Computed values

At the PET-MAD-S 1.6 (machine-learned potential) level, Cs3LuBrCl5 (space group P1) shows a mean atomic volume of 38.3 Å³ per atom. According to r²SCAN, aluminum niobate (AlNbO<sub>4</sub>) (space group P2/c) has a static relative permittivity of 22.0. Measurements on AlNbO4 (C2/m) find a static permittivity of 12 (ceramic, at microwave frequency). At the MACE-MPA-0+D3(BJ) (machine-learned potential) level, Ag<sub>2</sub>Ba<sub>2</sub>Bi<sub>2</sub>SSe<sub>5</sub> (space group Pm) shows a bulk modulus K of 42 GPa. According to r²SCAN, Ge<sub>2</sub>HfO<sub>8</sub>Si (space group Cmmm) has a mass density of 6.849 g/cc, a mean nearest-neighbour (NN) spacing of 1.861 Å, a length of lattice vector a of 6.209 Å, a unit-cell parameter b of 6.386 Å, a lattice parameter c of 5.868 Å and a mean distance d<sub>avg</sub> of the 6 nearest atoms from the Si site of 1.813 Å. According to GW (G0W0 from PBEsol), AlMg (space group Pm-3m) has an electronic DOS in a window of about ±0.2 eV centered on the Fermi energy of 0.362 states/eV per atom and an average band velocity magnitude at E<sub>F</sub> of 13.02 10⁵ m/s. At the PBEsol level, Sc6WO12 (space group R-3) shows a mean atomic volume of 11.2 Å³ per atom. In experiments on Sc6WO12 (R-3), the volume is 11.66 Å³/atom (diffraction). At the PET-OMat-S (machine-learned potential) level, Ge<sub>4</sub>MoV (space group C2/m) shows a θ<sub>D</sub> from elastic constants of 498.0 K. According to PBEsol+DMFT, KNbS2 (space group P-6m2) has a computed band gap of 0.91 eV. According to HSE06, GaZn2Ge (space group R3m) has an electronic DOS in a window of about ±0.2 eV centered on the Fermi energy of 0.321 states/eV per atom and an average band velocity magnitude at E<sub>F</sub> of 12.48 10⁵ m/s. At the r²SCAN level, CaHfN2 (space group P4/nmm) shows a hole effective mass (harmonic mean over directions) of 0.636 mₑ. According to rVV10, HfPtS<sub>6</sub>Zr (space group P3m1) (ε<sub>biax</sub> = +0.75% in the (0001) plane) (remark: without LO-TO splitting) has an ω<sub>max</sub>(Γ) of 330 cm⁻¹. According to PET-OMAD-S (machine-learned potential), YPt2Li (space group I4/mmm) has a minimum optical phonon frequency ω<sub>min</sub> at the Γ point (imaginary modes negative) of 109.9 cm⁻¹.